Compound	Symmetry	Method	Shear modulus [GPa]	Young's modulus [GPa]	Poisson ratio	Density [g/cm³]	Hydrostatic bulk modulus [GPa]	Universal anisotropy index	measured
ZnGa3ON3	P1	r2SCAN meta-GGA	91.4	235	0.28	6.00	180	0.14	-
CaMg14NiO16	Pmmm	r2SCAN+U	125	299	0.19	3.75	163	0.10	-
Pd3CuAg2	P-3m1	r2SCAN meta-GGA	51.5	139	0.35	11	151	1.1	-
YZr2NiCu2Al3	Amm2	r2SCAN meta-GGA	60.7	156	0.28	5.83	119	0.93	-
ScMgCu4Ga2	P4/mmm	r2SCAN meta-GGA	39.0	105	0.34	6.79	111	2.1	-
Sc6TiS8	Fm-3m	r2SCAN meta-GGA	59.1	147	0.24	3.44	95.9	0.94	-
Cu2ZnSnS4	P-42m	r2SCAN meta-GGA	31.8	84.0	0.32	4.60	77.7	0.93	Cu2ZnSnS4 (ordered kesterite, I-4): bulk modulus 74 GPa (300 K, high-pressure powder XRD); Cu2ZnSnS4 (tetragonal): density 4.55 g/cm³ (calculated from X-ray cell)
ScZnGaGe	Pmmm	r2SCAN meta-GGA	35.4	93.3	0.32	6.24	84.1	0.40	-